Computed values

compound; space group; system; functional; remark; calculated band gap [eV]; experiment
Ba1 S2; I4/mcm; -; rMS-RPBEl; -; 1.94; Ba1 S2 (C2/c): band gap 2.72 eV (nanostructure, diffuse reflectance)
ordered Ta0.5Nb0.5Bi; Pmm2; -; DFT-LDA; -; 0.00; -
Ge1 Sc1 Y1; P4/nmm; -; HSE06 hybrid DFT; -; 0.00; -
ordered Mg0.5Cd0.5Se; Pmmn; -; r2SCAN meta-GGA; -; 1.01; -
Ba3 O2 P2 Se6; P-3m1; under biaxial strain of -0.75% in the (0001) plane; PBEsol+D3(BJ); -; 1.09; -
Cu1 Ir2 Rh1; P4mm; -; HSE06 hybrid DFT; -; 0.00; -
As1 Rb1 Te2; R3m; -; HSE12s; -; 1.15; -
Cl6 Ge1 K1 Tl1; F-43m; with the lattice vectors of CsKGeCl6; r2SCAN+rVV10; -; 2.38; -
Cu4 Pt1 Ti1; F-43m; -; r2SCAN meta-GGA; -; 0.00; -
CsVF3; Pm-3m; -; PBEsol+DMFT; -; 5.25; -
As2 Ca1 Cu4; R-3m; [0001], [1-100] shear strain component = +6.75%; HSE06 hybrid DFT; -; 0.00; -
Al2 Cu1 Ti1; P4/mmm; with the lattice vectors of ScCuAl2; HSE06 hybrid DFT; -; 0.00; -
CdSn4Te5; I4; -; r2SCAN meta-GGA; -; 0.00; -
Ni2In-type SrF2; P63/mmc; -; HSE06 hybrid DFT; -; 8.29; -
Cu2 Mg1 S4 Sb1; I-42m; -; HSE06 hybrid DFT; -; 0.00; -
HfIrGe2; P4/nmm; -; HSE06 hybrid DFT; -; 0.00; -
AgAl7; P4/mmm; -; HSEsol; -; 0.00; -
chalcopyrite AgAlSe2; I-42d; at 0.5 GPa; DFT (PBEsol); -; 1.10; AgAlSe2 (chalcopyrite, I-42d) at ambient pressure: band gap 2.55 eV
B3N2As; I-4m2; -; HSE06 hybrid DFT; -; 1.74; -
Ni1 Pd1 V8; Cmmm; -; HSE06 hybrid DFT; -; 0.00; -
L21 AuAgZn2; -; with the lattice vectors of ScAgZn2; r2SCAN-L; -; 0.00; -
Cs4Sn4BrCl11; Pm; -; Hartree-Fock; -; 9.50; -
Au1 Cu1 Pd2 V6; Amm2; -3% axial strain along [001] at fixed cross-section; r2SCAN meta-GGA; -; 0.00; -
Cr1 V3 W2; Amm2; -; HSE06 hybrid DFT; -; 0.00; -
Cu2ZnSnS3Se; P1; -1% uniaxial strain along [010]; DFT (PBEsol); doubtful: the gap is so narrow that the bands may be crossed or inverted; 0.05; -
B1 Li1 Se2; I-42d; under an applied pressure of 1.5 GPa; HSE06 hybrid DFT; -; 2.72; -
Mg1 P1 Sc1 Y2; P4/mmm; -; DFT (PBEsol); -; 0.00; -
Al1 As4 Ga5 P2; R3; +3.6% [1-100] uniaxial strain; DD-r2SCANH; -; 1.42; -
Cu4 Ge1 S6 Sn1; Cm; (100) biaxial strain, ε∥ = +3%, ε⊥ = 0; HSE06 hybrid DFT; -; 0.60; -
O1 Zn1; -; -; MGGAC; -; 1.32; band gap 3.2 eV (300 K)
C4 Mo3 Ti1; Cmmm; -; HSE06 hybrid DFT; -; 0.00; -
Ag4 As2 Ba1; R-3m; -; r2SCAN meta-GGA; -; 0.00; -